First-principles data

orthorhombic Ca₂Ni intermetallic [No. 63], (001) facet, 11.9 Å film
functional: HSE
workfunction: 2.69 eV

tetragonal cobalt palladium silicide (CoPdSi) [No. 129], neutral V_Pd center, 24-atom cell, from the pure elements
functional: r²SCAN+rVV10
defect formation enthalpy ΔH_f: 2.25 eV

monoclinic In₂HfSiO₇ [No. 8], (010) facet, 8.8 Å film
functional: HSE
computed lowest direct band-gap energy E_dir: 4.339 eV

rhombohedral La₃Fe₂Sb₃O₁₄ [No. 166]
functional: r²SCAN
volume: 13.2 Å^3/atom

CdInPSe [R3m], (11-20) surface, 4.2 Å film
functional: r²SCAN
E_vac − E_CBM: 3.58 eV

monoclinic ordered In₀.₁₂₅Ga₀.₅Al₀.₃₇₅N [No. 8], B_Al center (site 3 of 3), 1 in 9
functional: GGA-PBEsol
ΔE_sub: 2.14 eV

tetragonal silver zinc phosphate (AgZnPO₄) [No. 82], (100) facet, 5.1 Å film
functional: SevenNet-0 (machine-learned potential)
surface formation energy: 0.46 J m-2

hexagonal CmCl₃ [No. 176], (101̄0) facet, 19.1 Å film
functional: PBEsol+U
net spin moment: 1.75 μ_B/atom

tetragonal La₅In₃ intermetallic [No. 140], (101) facet, 11.0 Å film
functional: GGA-PBEsol
workfunction: 3.21 eV

monoclinic FeCo₂ intermetallic [No. 12], (001) facet, 7.9 Å film
functional: HISS
workfunction: 3.58 eV

Mg2Cd3Se2Te3 [Imm2], neutral Cd vacancy (site 1 of 3), 30-atom cell
functional: r²SCAN+D3(BJ)
remark: doubtful: the moment doesn't fit the electron count, so bands are partly filled on this k-mesh
net spin magnetic moment per cell: 1.478 μ_B
largest local spin magnetic moment μ_spin: 0.291 μ_B

rhombohedral Ir₄Ni intermetallic [No. 166], Cu_Ni center, 1 in 7
functional: HSE
average DOS within approximately ±0.4 eV of the Fermi level: 0.697 states/eV per atom

La6IrRhO14 [C2/m]
functional: r²SCAN
net spin moment: 0.18 μ_B/atom

tetragonal Ga₂GeSe [No. 122]
functional: OFR2
reciprocal of the direction-averaged inverse hole effective mass: 0.090 m_e

tetragonal Ir₂PtNiAl₄ intermetallic [No. 99], (110) facet, 8.3 Å film
functional: GGA-PBEsol
workfunction: 5.00 eV

bcc Fe [Im-3m], Si substituting for Fe, 1 in 32
functional: PBEsol+DMFT
largest long-lived d-shell local moment in the paramagnetic state: 2.022 μ_B
largest instantaneous d-shell moment m_inst: 2.473 μ_B

BaSnNb2O8 [C2/m], (100) surface, 13.5 Å film
functional: HSE
E_vac − E_CBM: 4.03 eV

rhombohedral tantalum tungsten molybdenum oxide (Ta₂WMoO₁₁) [No. 160], Nb_Ta center (site 2 of 2), 1 in 4
functional: mBEEF
remark: doubtful: it includes the strain energy of another functional's geometry
ΔE_sub: 0.47 eV

tetragonal Fe₂PtPdNi₂ intermetallic [No. 123]
functional: r²SCAN+rVV10
net spin moment: 1.37 μ_B/atom

monoclinic zirconium titanium platinum silicide (ZrTi₂PtSi₄) [No. 6], Au_Pt center, 1 in 4
functional: GGA-PBEsol
unit-cell parameter a: 4.928 Å
b: 3.702 Å
length of lattice vector c: 6.839 Å
mean distance between the dopant and its 6 nearest neighbours: 2.689 Å
relative change in volume per atom: 1.597 %

rhombohedral ordered Ga₁.₅Al₀.₅NP [No. 160], (112̄0) facet, 8.8 Å film
functional: LDA
E_vac − E_CBM: 4.82 eV

orthorhombic Ag₅Au₃ intermetallic [No. 25]
functional: EAM (force field)
Debye temperature from elastic wave velocities: 197.8 K

orthorhombic tungsten titanium oxide (WTiO₄) [No. 18], (100) facet, 9.3 Å film
functional: HSE
remark: doubtful: it includes the strain energy of another functional's geometry
surface formation energy: 0.71 J m-2

MoSi7C8 [I-4m2], Bi substituting for Si (site 2 of 2), 1 in 14
functional: rev-vdW-DF2
average DOS within approximately ±0.4 eV of the Fermi level: 0.315 states/eV per atom
net spin magnetic moment per cell: 0.002 μ_B
largest local spin magnetic moment μ_spin: 0.001 μ_B

titanium zinc nitride (Ti₂ZnN), (101̄0)-oriented film, about 13 Å thick, with Cr for the outermost Ti
functional: r²SCAN
average DOS within approximately ±0.2 eV of the Fermi level: 0.557 states/eV per atom
spin polarization P close to the Fermi level: 20.95 %
largest local spin magnetic moment μ_spin: 2.969 μ_B

SrH4N2 [I41/amd]
functional: r²SCAN
volume: 11.7 Å^3/atom
lab value: volume = 11.58 Å³/atom (diffraction)

tetragonal ordered Ge₀.₃Si₀.₇ [No. 119], neutral V_Si center (site 2 of 4), 50-atom cell
functional: r²SCAN
computed occupied-unoccupied gap: 0.000 eV

orthorhombic uranium iron silicide (UFeSi) [No. 62], (010) facet, 7.7 Å film
functional: HSE
computed band gap E_g: 0.00 eV

Mg4PtPdGe2, (11-20) film, about 9 Å thick, with Cd for the outermost Mg
functional: GGA-PBEsol
computed band gap E_g: 0.00 eV

orthorhombic Ni₂InSn₂ intermetallic [No. 59], (100) facet, 6.6 Å film
functional: r²SCAN
mean nearest-neighbor separation: 2.608 Å
separation of the film's two opposite outermost atomic planes: 4.902 Å
minimum nearest-neighbour distance: 2.467 Å

triclinic ordered Mg₄.₅Cd₀.₅Au₃ [No. 1], middle pair
functional: PET-OMAD-S (machine-learned potential)
pair association energy (negative favors association): 0.156 eV

rhombohedral calcium hafnium sulfide (CaHf₄S₈) [No. 166]
functional: HISS
average DOS within approximately ±0.4 eV of the Fermi level: 0.272 states/eV per atom